First-principles data

Crystal; Symmetry; Case; Theory; Remark; Mean atomic volume [Å³/atom]; experiment
Hf₂Pt₂S₇Se; Cm, monoclinic; -; DFT (r2SCAN); -; 22; -
TaInSe₂; P-6m2, hexagonal; -; MACE-MPA-0 (machine-learned potential); -; 24; -
L12 Fe₃Pt; -; -; DFT-LDA; doubtful; 11; volume = 12.97 Å³/atom (diffraction)
ReMn5Pt2; P4/mmm; +1.5% biaxial strain in the (001) plane; DFT (PBE); -; 13; -
TaTiIr4; F-43m; -; DFT (PBE); -; 16; -
rock salt titanium mononitride; Fm-3m, cubic; (110)-plane biaxial strain: -1%; GFN1-xTB (tight binding); -; 9; unstrained TiN (Fm-3m): volume = 9.49 Å³/atom (diffraction)
rutile titania; P4₂/mnm, tetragonal; (100)-plane biaxial strain: +3%; rigid-ion Morse (force field); -; 11; unstrained TiO2 (P42/mnm): volume = 10.39 Å³/atom (diffraction)
SnSi₃; R3m, rhombohedral; -; DFT (PBEsol); -; 23; -